First-principles data

formula & space group & experimental value & theory & bulk modulus [GPa] \\
\hline
Ba2YCu4O8 & Cmmm & bulk modulus = 106 GPa (Birch equation fit to low-pressure data, with B'=39, neutron diffraction under pressure) & r²SCAN+D3, Reuss's bound, as under hydrostatic pressure & 118 \\
AlB2-type HfB2 & P6/mmm & bulk modulus = 222 GPa & revPBE & 242 \\
cubic perovskite KMnF3 & Pm-3m & bulk modulus = 64.9 GPa (adiabatic) & HSE06+D3 & 70 \\
tiemannite (HgSe) & - & bulk modulus = 51.6 GPa (zinc blende, high-pressure elastic constant measurement) & PET-OMat, Reuss's bound at 300 K, on a structure that the potential relaxed and DFT didn't & 39 \\
gahnite (ZnAl$_2$O$_4$) & - & bulk modulus = 201.7 GPa (normal spinel, high-pressure powder X-ray diffraction) & MS2 & 213 \\
face-centered cubic Au & - & bulk modulus = 167 GPa (fcc, 298 K) & vdW-DF3-opt2 & 156 \\
half-Heusler NbFeSb & - & - & r²SCAN+rVV10 & 184 \\
rutile MnF2 & P42/mnm & bulk modulus = 87.99 GPa (rutile, 298 K, adiabatic, Hill average from single-crystal elastic constants, resonance) & DFT (PBE) & 84 \\